Benchmark for IrSi3As3 (Cm)

Band gap: calculated: HSE06 hybrid DFT 1.56 eV; r2SCAN+rVV10 1.18 eV; r2SCAN meta-GGA 1.18 eV | expt.: 1.2 eV (powder, diffuse reflectance)
Direct gap: calculated: r2SCAN meta-GGA 1.69 eV; HSE06 hybrid DFT 2.06 eV | expt.: 1.55 eV (smallest direct gap, powder, diffuse reflectance)